DFT results

With r²SCAN+rVV10, we obtain for La2Ir (space group P-3m1) a real dielectric function ε1(633 nm) of -4.7 and an imaginary part of the dielectric constant at a wavelength of 633 nm of 9.6.
Calculations on EuPt4Hg (space group F-43m) with r2SCAN meta-GGA yield a magnetic moment per atom of 0.00 μB per atom.
Calculations on Rh5YZr4 (space group P4/mmm, #123) with r2SCAN meta-GGA yield a Fermi-level DOS projected onto Y 4d orbitals (per eV per Y atom) of 0.59, a Fermi-level DOS projected onto Zr 4d orbitals (per eV per Zr atom) of 0.70 and a Fermi-level DOS projected onto Rh 4d orbitals (per eV per Rh atom) of 0.55.
Calculations on IrNi4Ti (space group F-43m, #216) with r2SCAN meta-GGA yield an avg. Bader vol. (Ti) of 9.2 Å^3, an avg. Bader vol. (Ni) of 10.7 Å^3 and an avg. Bader vol. (Ir) of 18.7 Å^3.
Calculations on Ir5TaZr6 (space group Cmmm, #65) with r2SCAN meta-GGA yield a computed band gap including spin-orbit coupling of 0.00 eV.
With HSE06 hybrid DFT, we obtain for LiSrCoF6 (space group P21/c) a maximum absolute local magnetic moment on Co (atomic-sphere integration) of 3.18 Bohr magnetons and a maximum absolute local magnetic moment on F (atomic-sphere integration) of 0.14 Bohr magnetons.
Calculations on TcC5O5Br (space group Pnma) with r²SCAN+rVV10 yield a Vzz at the Tc nucleus of 7.91 ×10²¹ V/m², an EFG asymmetry (Tc) of 0.04, a magnitude of CQ(Tc) of 24.7 MHz, a highest nuclear quadrupole resonance frequency of technetium of 4.11 MHz, a Vzz at the Br nucleus of 38.9 ×10²¹ V/m² and an EFG asymmetry (Br) of 0.10.
With r2SCAN meta-GGA, we obtain for Au3BiCa2Ga4 (space group P-4m2, #115) a bulk resistivity times mean free path along the axis where the product is largest of 34.7 ×10⁻¹⁶ Ω m².
Calculations on C18H20N6O6 (space group P-1, #2) with HSE06 hybrid DFT yield a computed min. direct gap of 4.11 eV and a computed band gap including spin-orbit coupling of 4.02 eV.
With r²SCAN+rVV10, we obtain for Lu6MoSb2 (space group P-62m, #189) an avg. Bader vol. (Lu) of 18.5 Å^3, an avg. Bader vol. (Mo) of 40.0 Å^3 and an avg. Bader vol. (Sb) of 39.0 Å^3.
Calculations on C40 TaSi2 (space group P6222) with r2SCAN meta-GGA yield an unscreened Drude plasma energy of 3.65 eV, an unscreened plasma energy (minimum over polarisation directions) of 3.34 eV, a lowest bulk plasmon energy of 21.19 eV, a solar absorptance of an opaque sample of 50 %, a visible light transmission (VLT) through a 10 nm film of 19 % and a spectral extent of optical hyperbolicity of 0.00 eV. In the lab, it shows a plasma energy of 2.6 eV (Drude fit to optical constants).
Calculations on CaRu2Si2 (space group I4/mmm) with r2SCAN meta-GGA yield a mean atomic volume of 16.9 Å³/atom.
Calculations on LaRuZn (space group P-62m, #189) with r2SCAN meta-GGA yield a Bader partial charge averaged over La sites of 1.24 e, a Bader partial charge averaged over Ru sites of -1.15 e and a Bader partial charge averaged over Zn sites of -0.09 e.
With r2SCAN meta-GGA, we obtain for BiMn2Ni9 (space group P4/mmm, #123) a bulk modulus K of 172 GPa.
Calculations on AgAl4Te7 (space group Pmn2_1, #31) with r²SCAN+rVV10 yield a minimum Al–Te interatomic distance of 2.60 angstrom and a minimum Ag–Te interatomic distance of 2.70 angstrom.
Calculations on Zn12In (space group I4/mmm) with r2SCAN meta-GGA (remark: elastically unstable) yield a C11 of 74.9 GPa, a C12 of 84.6 GPa, a C13 of 70.6 GPa, a C33 of 77.4 GPa, a C44 of 28.3 GPa and a C66 of 11.5 GPa.